Simulation summary

Within PET-OMat-S (machine-learned potential), NaCl (remark: without LO-TO splitting) is found to have a maximum zone-center phonon frequency (no LO-TO splitting) of 153 cm⁻¹. When NaCl (Fm-3m) is measured, the highest zone-centre phonon is 164 cm⁻¹ (film, far-infrared transmission).
ordered PbZr0.5Ti0.5O3 (P4mm, #99) was studied in GGA-PBE (remark: doubtful), where its average electron effective mass equals 1.04 m_e.
AuAg2Cu2In7 (P2, #3) (at 6 GPa) was studied in r²SCAN, where its lattice parameter along the a axis equals 5.212 Å, its lattice constant b equals 9.402 Å, its c equals 5.328 Å, its density equals 9.709 g/cm^3, its average distance from each atom to its closest neighbor equals 2.735 Å and its shortest Au nearest-neighbour distance equals 2.784 Å.
Cs2NiO2 (I4/mmm) (on the lattice of Rb2NiO2) was studied in GGA-PBEsol, where its average distance from each atom to its closest neighbor equals 2.153 Å and its mean distance d_avg of the 5 nearest atoms from the Cs site equals 2.920 Å.
half-Heusler ScPdSb was studied in PET-OMat-S (machine-learned potential), where its atomic volume equals 21.6 Å³/atom.
Within SevenNet-l3i5+D3(BJ) (machine-learned potential), MgNiTi2O6 (R3, #146) is found to have an atomic volume of 10.2 Å³/atom.
Al2NP (R3m, #160) (-0.8% uniaxial strain along [1-100]) was studied in HSE06, where its calculated bandgap equals 0.21 eV.
VW3 (Cmmm, #65) was studied in PET-OMAD-S (machine-learned potential), where its ΔEf equals -0.04 eV/atom.